Simulation summary

Within AM05, CuPt (P4/mmm) (remark: doubtful) is found to have a D(E) averaged from about 0.2 eV below to about 0.2 eV above EF of 0.946 states/eV per atom.
Within MACE-MPA-0 (machine-learned potential), Fe6PtPd5 (P4/mmm) is found to have a modulus of rigidity (Hill average) of 75.54 GPa, a polycrystalline Young's modulus (Hill) of 197.8 GPa, an elastic stiffness constant C11 of 307.4 GPa, an elastic stiffness constant C12 of 78.33 GPa, an elastic stiffness constant C13 of 138.5 GPa and an elastic stiffness constant C33 of 232.2 GPa.
Within GFN1-xTB (tight binding), ordered Si0.5Ge0.5 (Cm) is found to have an atomic volume of 23 A^3/atom.
Within DFT (PBEsol), Hf2TaTiO8 (Pmm2) is found to have a largest on-site spin moment of 0.467 μ_B.
AgLaNCl (R3m) (under biaxial strain of +3% in the (0001) plane) was studied in WC, where its atomic volume equals 20 A^3/atom.
Fe2GaO4 (Imma) (under biaxial strain of +1.2% in the (001) plane) was studied in DFT (PBE), where its cell parameter a equals 5.903 Å, its lattice parameter b equals 6.102 Å, its lattice parameter c equals 8.401 Å, its mass per unit volume equals 5.387 g/cm³, its mean nearest-neighbour (NN) spacing equals 1.963 Å and its minimum distance from O to its nearest neighbors equals 1.912 Å.
Ga4SbN3 (P-43m) was studied in GFN1-xTB (tight binding), where its modulus of rigidity (Hill average) equals 30.83 GPa, its polycrystalline Young's modulus (Hill) equals 81.78 GPa, its elastic stiffness constant C11 equals 108.9 GPa, its elastic stiffness constant C12 equals 63.23 GPa and its elastic stiffness constant C44 equals 37.69 GPa.
ordered AlAs0.5P0.5 (P-4m2) was studied in DFT (PBE), where its atomic volume equals 22 A^3/atom.
Within DFT (PBEsol), ordered Mg0.5Zn0.5Te (P3m1) (remark: without LO-TO splitting) is found to have a highest phonon wavenumber at q = 0 (without LO–TO splitting) of 263 cm^-1.
Within DFT (PBE), Sc4InAl3N8 (C2/m) (+1% [100] uniaxial strain) is found to have a calculated minimum direct energy gap of 1.520 eV.
InAlO3 (R3c) (+4.5% (11-20) biaxial strain, out-of-plane dimension fixed) was studied in DFT (PBEsol), where its mean nearest-neighbour (NN) spacing equals 1.973 Å, its minimum distance from O to its nearest neighbors equals 1.913 Å and its longest O bond length in the first coordination shell equals 2.311 Å.
LuEu2Ni2P3 (Cmcm) was studied in PBE+U, where its cell parameter a equals 4.022 Å, its lattice parameter b equals 11.23 Å and its lattice parameter c equals 13.55 Å.
Within HSE06@PBE, CsYCdSe3 (Cmcm) (+1% biaxial strain in the (010) plane) is found to have a calculated Eg of 3.0 eV. In the lab, CsYCdSe3 (Cmcm) shows an optical gap of 2.54 eV (for light along the 11.1 Å axis, at an unstated temperature, by optical absorption, on a single crystal).
SnPtTe4 (P2/m) was studied in PBE+D3(BJ), where its cell parameter a equals 5.374 Å, its lattice parameter b equals 4.139 Å, its lattice parameter c equals 7.269 Å, its mass per unit volume equals 8.465 g/cm³, its mean nearest-neighbour (NN) spacing equals 2.774 Å and its conventional-cell β equals 90.78 °.
Within DFT (PBE), Ti2Ru4PtAl3 (R3m) (-1.5% [0001] uniaxial strain) is found to have an atomic volume of 14 A^3/atom.
Al4MgZnO8 (F-43m) (under biaxial strain of -2% in the (111) plane) was studied in DFT (PBE), where its cell parameter a equals 8.092 Å, its mass per unit volume equals 4.084 g/cm³, its mean nearest-neighbour (NN) spacing equals 1.918 Å, its minimum distance from Al to its nearest neighbors equals 1.904 Å, its longest Al bond length in the first coordination shell equals 1.928 Å and its relative change in the (111) interplanar spacing equals 1.038 %.
Within r2SCAN meta-GGA, NbGeSiO6 (P2) is found to have an atomic volume of 17 A^3/atom.
SnTiS3Se (P3m1) (under 6 GPa pressure) was studied in r2SCAN+rVV10, where its calculated Eg equals 0.0 eV.
RuMn (Cmmm) was studied in optB88-vdW (remark: not the ground state), where its net spin moment equals 1.5 Bohr magnetons per atom.
LuGaAl2O6 (C2/m) was studied in r2SCAN meta-GGA, where its electron effective mass equals 0.39 m0.
Within PET-OMAD-S (machine-learned potential), TaNbW2S8 (Cmmm) is found to have a bulk modulus of 129 GPa.
BiSb (Fm-3m) was studied in rSCAN, where its relative energy vs. the R3m polymorph equals 71.56 meV atom⁻¹.
Within PET-OMat-S+D3(BJ) (machine-learned potential), rhombohedral Al4C3 (under biaxial strain of +1.5% in the (0001) plane) is found to have an atomic volume of 12 A^3/atom. As measured, unstrained Al4C3 (R-3m) has a volume of 11.42 Å³/atom (diffraction).
Within DFT (PBE), InGaSe3 (R-3) (remark: without LO-TO splitting) is found to have a highest phonon wavenumber at q = 0 (without LO–TO splitting) of 200 cm^-1.
AuSbTe2 (P3m1) was studied in MS2, where its calculated Eg equals 0.0 eV.
ZrMoN2 (P-6m2) (under biaxial strain of +3% in the (0001) plane) was studied in DFT-LDA, where its atomic volume equals 11 A^3/atom.
B2 NiMn (Pm-3m) (under 1.5 GPa pressure) was studied in MACE-MPA-0 (machine-learned potential), where its atomic volume equals 13 A^3/atom. In experiments on NiMn (Pm-3m) at ambient pressure, the volume is 13.23 Å³/atom (diffraction).
Within DFT (PBE), TmLa (P-6m2) (shear strain of +3.38% between the [1-100] and [11-20] directions) is found to have a mean nearest-neighbour (NN) spacing of 3.672 Å, a minimum distance from La to its nearest neighbors of 3.672 Å and a longest La bond length in the first coordination shell of 3.787 Å.
Mo (Im-3m) (+1.6% biaxial strain in the (001) plane) was studied in DFT (PBE), where its atomic volume equals 16 A^3/atom. When unstrained Mo (Im-3m) is measured, the volume is 15.59 Å³/atom (diffraction).
Within DFT (PBEsol), TaNb2C3 (C2/m) (C2/m configuration, 39% heteroatomic pairs) is found to have a D(E) averaged from about 0.4 eV below to about 0.4 eV above EF of 0.435 states/eV per atom and a ΔE relative to the C2/m ordered structure (44% unlike pairs) of 0.216 meV atom⁻¹.
Y2ScNb (Pmm2) was studied in DFT (PBE), where its atomic volume equals 26 A^3/atom.
hexagonal LiI (+2.4% (0001) biaxial strain, out-of-plane dimension fixed) was studied in DFT (PBE) (remark: without LO-TO splitting), where its highest phonon wavenumber at q = 0 (without LO–TO splitting) equals 274 cm^-1. When LiI (Fm-3m) is measured, the highest zone-centre phonon is 144 cm⁻¹ (film, far-infrared transmission).